{"compound": "Hf2ZrTi2N5", "space_group": "Imm2", "system": "under biaxial strain of +1% in the (001) plane", "method": "revTPSS", "theoretical band gap [eV]": 0.00}
{"compound": "CaPt3O6", "space_group": "Cmmm", "method": "MACE-MPA-0 (machine-learned potential)", "bulk modulus [GPa]": 167}
{"compound": "Co2ZrTi2", "space_group": "I4/mmm", "method": "DFT-PBEsol", "density of states at the Fermi level [states/eV per atom]": 1.379}
{"compound": "aluminum antimonide (AlSb)", "space_group": "Pa-3", "expt.": "AlSb (F-43m): volume 28.86 Å³/atom (diffraction)", "method": "PET-MAD-S 1.6 (machine-learned potential)", "volume [Å³/atom]": 27.0}